Calculated properties

Rh5Mn [P4/mmm, No. 123] / PBEsol / transverse sound velocity vt of the polycrystalline aggregate 3.801 km/s / elastic Debye temperature θD 532.9 K
SiTe (silicon monotelluride) [Cmc2_1, No. 36], uniaxially strained by +1.5% along [001] / r2SCAN+rVV10 (remark: doubtful: two programs disagree under rev-vdW-DF2) / unit-cell parameter b 14.67 angstrom
rutile hafnium(IV) oxide / PBEsol / V/N 12.3 Å^3/atom [experimental value: HfO2 (P21/c): volume 11.53 Å³/atom (diffraction)]
Ti2S3Te [P3m1, No. 156] / rVV10 / wavenumber of the lowest-lying optical phonon at the Brillouin zone centre (negative if imaginary) 30.51 cm^-1
Co3Ge [P6_3/mmc, No. 194] / HSE06 / net spin moment 1.37 μB/atom
HfTi2SnS8 [P3m1] / HSE06+D3 / computed band-gap energy 1.20 eV
Fe3Pt4Cu [P4/mmm, No. 123] / SevenNet-l3i5 (machine-learned potential) / c44 66.09 GPa / Poisson's ratio (Voigt–Reuss–Hill average) 0.394 / polycrystalline longitudinal sound velocity 4.362 km/s / transverse sound velocity vt of the polycrystalline aggregate 1.826 km/s / elastic Debye temperature θD 255.1 K
RhCo7 [P-6m2], +1.2% biaxial strain in the (11-20) plane / PET-OMat-S (machine-learned potential) / total energy per atom referenced to zero strain 3.282 meV atom⁻¹ / average in-plane stress (tensile positive) 3.864 GPa
VFe8 [I4/mmm, No. 139], +0.75% (001) biaxial strain / r²SCAN (remark: doubtful) / computed band-gap energy 0.00 eV
CuHg2AlTe4 [Pmn2_1, No. 31] / EV93 / computed smallest direct gap 0.487 eV
Y2PdMn3In4 [P-4m2] / PBEsol (remark: doubtful: the cell is unstable against strain in DFT) / c11 78.18 GPa / c12 78.25 GPa / c13 73.05 GPa / c33 113.9 GPa / c44 4.75 GPa
double perovskite Ca2LaNbO6, uniaxially strained by -1% along [001] / r²SCAN / maximum first-shell Nb–neighbour separation r_max 2.028 angstrom / average strain perpendicular to the loading direction 0.313 %
LaPdCuLi [R3m] / PBEsol (remark: without LO-TO splitting) / maximum zone-center phonon frequency (no LO-TO splitting) 434 cm^-1
CdGa4As4Se [R3m, No. 160] / HSE06 / V/N 23.9 Å^3/atom
cubic perovskite CaNbO3 [Pm-3m, No. 221] / optB88-vdW / V/N 12.9 Å^3/atom
Rh7Al [Fm-3m, No. 225] / HSE06 / density of states within about 0.2 eV of the Fermi energy 0.446 states/eV per atom
C4H2N4S4 [C2/c, No. 15], at 3 gigapascals / HSE06+D3 / computed band-gap energy 4.26 eV
Ir7Pt [Fmm2, No. 42] / LAK / density of states within about 0.2 eV of the Fermi energy 1.220 states/eV per atom
MgZrSc5Sn [Amm2, No. 38] / HSE06 / V/N 23.4 Å^3/atom
TiNi2Ga [P4/mmm, No. 123], same cell size and shape as TiNi2Al / LDA / computed band-gap energy 0.00 eV
Sc2Rh4Pd2B [I4/mmm, No. 139] / PBEsol / V/N 14.0 Å^3/atom
Ti4InP3 [P6_3/mmc, No. 194] / PBEsol / density of states within about 0.4 eV of the Fermi energy 0.520 states/eV per atom / G_VRH 71.95 GPa / E_VRH 180.4 GPa / c11 198.7 GPa / c12 79.32 GPa / c13 88.12 GPa
In4NAsBi2 [P3m1, No. 156] / r²SCAN / V/N 29.5 Å^3/atom
Ag2Cu2Al [Imm2, No. 44], uniaxially strained by -3% along [100] / r²SCAN (remark: doubtful) / total energy per atom referenced to zero strain 2.063 meV atom⁻¹
Ca2SmIr [Cmcm, No. 63] / HSE03 / net spin moment 1.56 μB/atom
ReCo3 [P6_3/mmc, No. 194] / MS1 (remark: doubtful) / density of states within about 0.2 eV of the Fermi energy 0.795 states/eV per atom
LaIrCoO6 [P312, No. 149], at 2 gigapascals / optB88-vdW / density of states within about 0.2 eV of the Fermi energy 0.521 states/eV per atom / spin polarization ratio near the Fermi energy 8.82 % / maximum local spin moment 0.940 μ_B
PbNiC2O6 [R-3m, No. 166], at 7.5 gigapascals / vdW-DF2 / computed band-gap energy 1.16 eV
TaWZr2S8 [P3m1, No. 156] / rVV10 / computed band-gap energy 0.00 eV
SrCaCo8Sn4 [I422, No. 97] / r²SCAN / theoretical density 7.243 g/cm^3 / mean NN distance 2.577 angstrom / a-axis lattice constant 8.078 angstrom / c-axis lattice parameter 7.546 angstrom / average Co-site bond length (11 nearest neighbors) 2.771 angstrom
MnB4 (manganese tetraboride) [Pnnm, No. 58] / PBEsol / net spin moment 0.10 μB/atom
Ca2Ir4LiSi3 [P-4m2] / AM05 / computed band-gap energy 0.00 eV